Computed values

When half-Heusler FeTaSb (F-43m) is calculated with MACE-MPA-0 (machine-learned potential), the mean atomic volume is 17.2 Å^3/atom.

When ZrW<sub>3</sub>GeSi<sub>4</sub> (Cm) is calculated with PBEsol, the mean atomic volume is 14.8 Å^3/atom.

When ordered Mg₀.₅Zn₀.₅Sn₀.₅Ge₀.₅O₃ (No. 146) is calculated with rigid-ion Morse (force field), the mean atomic volume is 10.6 Å^3/atom.

When AlIn<sub>3</sub>N<sub>4</sub> (aluminum indium nitride) (P3m1) is calculated with PBE+D3(BJ), the mean atomic volume is 14.6 Å^3/atom.

When InSbSe<sub>3</sub> (R3m) is calculated with rVV10, the mean atomic volume is 27.5 Å^3/atom.

When TaBaNO<sub>2</sub> (P4/mmm) is calculated with PBEsol, the mean atomic volume is 13.7 Å^3/atom.

When ScInN<sub>2</sub> (scandium indium nitride) (P4/mmm) is calculated with r2SCAN+D3(BJ)-ATM, the mean atomic volume is 12.0 Å^3/atom.

We ran PET-MAD-S 1.6 (machine-learned potential) on CoSbO<sub>4</sub> (Imma) and found that its mean atomic volume is 12.0 Å^3/atom.

When the W-Mo compound W<sub>4</sub>Mo<sub>3</sub> (I4/mmm) is calculated with EAM (force field), the mean atomic volume is 15.9 Å^3/atom.

We ran PET-MAD-S 1.6 (machine-learned potential) on CdHgZn<sub>2</sub>S<sub>4</sub> (cadmium mercury zinc sulfide) (Cm) and found that its mean atomic volume is 22.5 Å^3/atom.

We ran PBE on the Ta-W-Mo compound Ta<sub>2</sub>WMo<sub>2</sub> (Cm) and found that its mean atomic volume is 16.7 Å^3/atom.

When TaNaKAsO<sub>6</sub> (F-43m) is calculated with r2SCAN, the mean atomic volume is 11.1 Å^3/atom.

When CrSi (P213) is calculated with r2SCAN, the mean atomic volume is 11.8 Å^3/atom. Experiment gives it a volume of 12.33 Å³/atom (diffraction).

We ran PBE+D3(BJ) on BiSbTe<sub>3</sub> (R3m) and found that its mean atomic volume is 32.6 Å^3/atom.

We ran PBE on V<sub>2</sub>CoNiGe<sub>2</sub> (vanadium cobalt nickel germanide) (P-4m2) and found that its mean atomic volume is 14.2 Å^3/atom.

When zinc-blende CdTe (F-43m) is calculated with MACE-MPA-0 (machine-learned potential), the mean atomic volume is 36.8 Å^3/atom. Measurements on it find a volume of 34.01 Å³/atom (diffraction).

We ran SevenNet-l3i5 (machine-learned potential) on HfTaSi (hafnium tantalum silicide) (Ima2) and found that its mean atomic volume is 17.4 Å^3/atom.

When Ti<sub>2</sub>NbVSi<sub>8</sub> (titanium niobium vanadium silicide) (C222) is calculated with PBEsol, the mean atomic volume is 13.6 Å^3/atom.

When SbAsO<sub>4</sub> (P2<sub>1</sub>/m) is calculated with SevenNet-0+D3(BJ) (machine-learned potential), the mean atomic volume is 14.9 Å^3/atom. Experimentally, it has a volume of 14.65 Å³/atom (diffraction).

When the Ti-Pd compound Ti<sub>2</sub>Pd<sub>3</sub> (Cmcm) is calculated with PBEsol, the mean atomic volume is 15.1 Å^3/atom. Experiment gives Ti2Pd3 (Cmcm) a volume of 15.33 Å³/atom (diffraction).

We ran PBEsol on the Y-Au-Mg compound YAuMg (P-62m) and found that its mean atomic volume is 21.6 Å^3/atom.

We ran r2SCAN on Cs<sub>2</sub>SiCl<sub>5</sub>F (I4mm) and found that its mean atomic volume is 29.2 Å^3/atom.

We ran LDA on diamond cubic Si (Fd-3m) and found that its mean atomic volume is 19.6 Å^3/atom. When it is measured, the volume is 20.02 Å³/atom (298 K, diffraction).

When IrPtSi<sub>2</sub> (iridium platinum silicide) (Pmn2<sub>1</sub>) is calculated with LDA, the mean atomic volume is 14.3 Å^3/atom.

We ran PET-MAD-S 1.6 (machine-learned potential) on HfZrB<sub>4</sub> (hafnium zirconium boride) (Immm) and found that its mean atomic volume is 10.0 Å^3/atom.

We ran PBEsol on the Cd-Cu compound CdCu<sub>2</sub> (I4<sub>1</sub>/amd) and found that its mean atomic volume is 14.2 Å^3/atom.

When the Mn-Fe compound Mn<sub>2</sub>Fe<sub>3</sub> (Immm) is calculated with PBE (remark: doubtful), the mean atomic volume is 11.0 Å^3/atom.

We ran Stillinger-Weber (force field) on Hg<sub>8</sub>ZnS<sub>3</sub>Te<sub>6</sub> (P31m) and found that its mean atomic volume is 29.9 Å^3/atom.

We ran rigid-ion Morse (force field) on Mg2SnGeO6 (R3) and found that its mean atomic volume is 10.5 Å^3/atom.

We ran PET-OMat-S (machine-learned potential) on MnP-type NiSi (Pnma) and found that its mean atomic volume is 12.1 Å^3/atom. Experimentally, it has a volume of 12.09 Å³/atom (diffraction).

When Al2O3 (R3m) is calculated with rigid-ion Morse (force field), the mean atomic volume is 8.8 Å^3/atom. Experimentally, Al2O3 (R-3c) has a volume of 8.47 Å³/atom (300 K, diffraction).

We ran PET-OMat-S+D3(BJ) (machine-learned potential) on ScAlN<sub>2</sub> (scandium aluminum nitride) (R-3m) and found that its mean atomic volume is 9.7 Å^3/atom.